formula	symmetry	system	theory	remark	result	observed
Ag2CoSiO4	I-42m	-	PBEsol	-	magnetic moment 0.39 μB per atom	-
orthorhombic MoPd₂	Cmcm	-	PBEsol	-	formation energy -0.14 eV per atom	-
monoclinic Mg₂Sn₂PAs₃	C2	-	r2SCAN	-	formation energy -0.42 eV per atom	-
tetragonal K₂SrSiO₄	I-42m	-	MGGAC	-	computed smallest direct gap 4.549 eV	-
CdI2-type hafnium diselenide	-	at 1.5 GPa	r²SCAN+D3(BJ)	without LO-TO splitting	highest zone-center phonon 227 cm⁻¹	-
tetragonal VPd₇	I4/mmm	uniaxially strained by +2% along [110], zero transverse strain	rVV10	-	density of states within about 0.2 eV of the Fermi level 1.053 states/eV per atom	-
Sr2TaO4	I4/mmm	at 2 GPa	r2SCAN	-	density of states within about 0.2 eV of the Fermi level 0.352 states/eV per atom	-
rhombohedral KBiTe₂	R3m	-	r2SCAN	-	volume 37.5 Å³ per atom	-
rhombohedral Na₂YInI₆	R3	-	r2SCAN	-	volume 41.4 Å³ per atom	-
tetragonal Si₄C₃Ge	I-42m	+1.6% [001] uniaxial strain	PBEsol	-	computed band gap 0.00 eV	-
orthorhombic ordered Sn₀.₂₅Ge₀.₁₂₅Si₀.₆₂₅	Cmm2	-	MS0	-	hole mass (harmonic mean over directions) 0.185 m_e	-
monoclinic GaNbO₄ (gallium niobate)	C2/m	biaxial ε∥ = +1.5%, (010) plane	r²SCAN+rVV10	-	volume 12.6 Å³ per atom	unstrained GaNbO4 (C2): volume = 12.59 Å³/atom (diffraction)
MgCdZn2S4	R3m	-1.2% uniaxial strain along [11-20]	PBEsol	without LO-TO splitting	highest zone-center phonon 379 cm⁻¹	-
orthorhombic Rb₂TaCl₃F	Immm	-	r2SCAN	without LO-TO splitting	highest zone-center phonon 392 cm⁻¹	-
monoclinic Mg₂CdSc₆In₃	C2/m	-	r²SCAN-L	-	density of states within about 0.4 eV of the Fermi level 0.866 states/eV per atom	-
Ba2Zn	I4/mcm	-	HSE06	-	bulk modulus 13 GPa	-
tetragonal PdGa₂	I4/mcm	-	PBEsol	without LO-TO splitting	highest zone-center phonon 252 cm⁻¹	-
tetragonal TiAu₂	I4/mmm	+2.4% [100] uniaxial strain	MS1	-	density of states within about 0.2 eV of the Fermi level 0.411 states/eV per atom; mean Fermi velocity 3.185 10⁵ m/s; spin polarisation near the Fermi level 41.45 %; largest spin moment on one atom 0.377 μB; energy relative to the unstrained cell -2.059 meV/atom; uniaxial stress, positive in tension -1.178 GPa	-
rhombohedral K₂TaNbO₆	R3m	-	PET-OMAD-S (machine-learned potential)	-	lowest optical phonon at the zone centre (negative if imaginary) 101.4 cm⁻¹	-
tetragonal Nb₃Te₂	I4/mmm	-	r²SCAN+rVV10	-	density of states within about 0.2 eV of the Fermi level 0.471 states/eV per atom	-
monoclinic In₂BiSbS₂	Cm	-2% [010] uniaxial strain	SevenNet-0+D3(BJ) (machine-learned potential)	-	lowest optical phonon at the zone centre (negative if imaginary) 17.49 cm⁻¹	-
hexagonal YTi₃B₈	P6/mmm	-	r2SCAN	-	density of states within about 0.4 eV of the Fermi level 0.176 states/eV per atom; shear modulus (Hill average) 228.2 GPa; Young's modulus (Hill average) 513.2 GPa; elastic constant C11 584.1 GPa; elastic constant C12 48.29 GPa; elastic constant C13 98.48 GPa	-
hexagonal LaPtSn	P-6m2	biaxial ε∥ = -2.4%, (11-20) plane	rMS-RPBEl	doubtful	energy relative to the unstrained cell 7.992 meV/atom	-
tetragonal ScPd₂Cu	P4/mmm	-	WC	-	density of states within about 0.2 eV of the Fermi level 0.378 states/eV per atom; mean Fermi velocity 2.566 10⁵ m/s	-